SnTiO3 [Amm2], at 5 GPa | DFT (PBEsol) | volume: 11.9 Å³/atom
hexagonal BAs [No. 194] | DFT (PBE) | volume: 12.6 Å³/atom; vs experimental value: BAs (F-43m): volume 13.63 Å³/atom (diffraction)
orthorhombic MnS [No. 36], +1% [001] uniaxial strain | DFT (PBEsol) | volume: 19.4 Å³/atom; vs experimental value: unstrained MnS (F-43m): volume 21.95 Å³/atom (diffraction)
rhombohedral WPtS4 [No. 160] | GFN1-xTB (tight binding) (remark: doubtful: it relaxed to a cell whose proportions differ from the given one's by over 8%) | volume: 16.3 Å³/atom
tetragonal Re3Ir [No. 139], (001) plane strained biaxially by +1% | DFT (r2SCAN) | volume: 14.7 Å³/atom
monoclinic ordered Ge0.5Si0.5O2 [No. 4] | DFT (PBE) | volume: 14.2 Å³/atom
rhombohedral Li2NbBiO6 [No. 146], R3 configuration, 54% heteroatomic pairs | DFT (PBEsol) | volume: 11.9 Å³/atom
Pd3Zn3SnGe [Pm], +2.4% biaxial strain in the (001) plane | DFT (PBEsol) | volume: 15.5 Å³/atom
rhombohedral BiSbTe3 [No. 160], (0001) plane strained biaxially by -0.75% | PBE+D3(BJ) | volume: 32.3 Å³/atom
In2O [Pn-3m] | MACE-MPA-0 (machine-learned potential) | volume: 22.2 Å³/atom
rhombohedral ordered Sn0.5Si0.5Sb [No. 160] | r2SCAN+rVV10 | volume: 35.3 Å³/atom
Pt | r2SCAN+rVV10 | volume: 15.2 Å³/atom; vs experimental value: volume 15.09 Å³/atom (diffraction)